DFT results

Crystal & Space group & Case & Method & Volume [Å³ per atom] & measured \\
\hline
CoPd2Ni & Cm & - & SevenNet-l3i5 (machine-learned potential) & 13 & - \\
Eu2Ag3Si5 & Ibam & - & PBE+U & 20 & - \\
NiAl5 & R-3c & - & MACE-MPA-0 (machine-learned potential) & 15 & - \\
B2 MgAu & Pm-3m & at 10 GPa & EAM (force field) & 18 & MgAu (Pm-3m) at ambient pressure: volume 17.48 Å³/atom (diffraction) \\
Fe4Co3 & R-3m & - & PBE & 11 & - \\
ZnSnO2 & Imma & at 2 GPa & r²SCAN & 16 & - \\
IrRhCo8 & P3m1 & -0.75% biaxial strain in the (0001) plane & MACE-MPA-0 (machine-learned potential) & 12 & - \\
BaTiS3 & Pm-3m & - & MACE-MPA-0 (machine-learned potential) & 22 & BaTiS3 (P63/mmc): volume 22.92 Å³/atom (diffraction) \\
Mo3Fe2B & P4_132 & - & PBE & 13 & - \\
AgAl5S8 & F-43m & at 12 GPa & PET-OMat-S+D3(BJ) (machine-learned potential) & 16 & - \\
RbNaPb2I6 & P4/mmm & - & LDA & 46 & - \\
CsCl-type CoSi & Pm-3m & - & MACE-MPA-0 (machine-learned potential) & 10 & - \\
hcp Al & P63/mmc & - & LDA & 16 & Al (Fm-3m): volume 16.60 Å³/atom (diffraction) \\
PdNi3Ge2Si2 & Pm & at 3 GPa & PET-OMAD-S (machine-learned potential) & 13 & - \\
CuPbP2 & I-42d & - & PBE & 23 & - \\
WC-type VN & P-6m2 & +1% uniaxial strain along [1-100] & GFN1-xTB (tight binding) & 8 & unstrained VN (Fm-3m): volume 8.82 Å³/atom (293 K, diffraction) \\
Ta2WCo9 & R3m & -0.75% uniaxial strain along [0001] & EAM (force field) & 12 & - \\
CuAu-ordered AlGaAs2 & P-4m2 & +1.5% biaxial strain in the (110) plane & PBE & 24 & - \\
HfTiN2 & P4/mmm & -1% biaxial strain in the (100) plane & PET-OMat-S (machine-learned potential) & 11 & - \\
hcp Ru & P63/mmc & -2.4% biaxial strain in the (11-20) plane & r²SCAN & 13 & unstrained Ru (P63/mmc): volume 13.55 Å³/atom (diffraction) \\
BiSb3Se3Te3 & R3m & -1.5% biaxial strain in the (001) plane & PET-OMAD-S+D3(BJ) (machine-learned potential) & 27 & - \\
InGa2P3 & P3m1 & - & LDA & 21 & - \\
Bi2Sb2SeTe5 & Cm & - & PBE+D3(BJ) & 32 & - \\
bct In & - & at 8 GPa & PET-OMat-S (machine-learned potential) & 23 & In (I4/mmm) at ambient pressure: volume 26.02 Å³/atom (diffraction) \\